First-principles data

crystal; symmetry; case; theory; remark; result; measured
YTa2B2C; I4/mmm; -; r2SCAN; -; net magnetic moment 0.00 μB/atom; -
K4TiS4; P-43m; -; PBE; -; formation energy -1.27 eV/atom; -
CaBe2As2; P-3m1; -; r2SCAN; -; bulk modulus 75 GPa; -
TlAgCd2Te3; R3m; -; HSE06; -; calculated least direct gap 0.35 eV; -
CuAl2Cl8; C2/m; -; r²SCAN+rVV10; the magnetic order is undecided; "largest atomic moment 0.58 μB; magnetisation 0.04 T; lead of parallel spins over the best other order 0.0 meV per magnetic atom"; -
Gd2MnFeC4; Pm; double counting: fixed, kelvin: 600; PBEsol+DMFT at 600 K with a fixed double counting; -; magnetic ions' share of the states at the poorer edge of the gap by DMFT, taken as 0 if there is no gap or a wide band sets it 0.0 %; -
Li2PbI4; P3m1; -; optB86b-vdW; -; formation energy -0.95 eV/atom; -
A15 Mo3Ir; -; -; PBE; -; net magnetic moment 0.00 μB/atom; -
KTi2H7; Amm2; -; r2SCAN; -; "density 2.03 g/cm³; cohesive energy 2.97 eV/atom"; -
PbHfO3; Pnma; -; HSE06; -; calculated least direct gap 3.39 eV; PbHfO3 (perovskite, Pbam): band gap = 3.4 eV (optical measurement)
ordered In0.5Al0.5Cl2; Pnma; -; r²SCAN+rVV10; -; volume 28.2 Å³/atom; volume = 29.78 Å³/atom (298 K, diffraction)
NiVOF5; P-1; -; r²SCAN+U+rVV10; -; net magnetic moment 0.00 μB/atom; -
CuBeS2; I-42d; -; r²SCAN+rVV10; -; formation energy -0.68 eV/atom; -
SrAgTeF; P4/nmm; -; HSE06; -; net magnetic moment 0.00 μB/atom; -
RbCN; R3m; -; r2SCAN; -; volume 21.8 Å³/atom; -
PdTeS; Pc; -; r2SCAN; -; calculated band gap 0.69 eV; -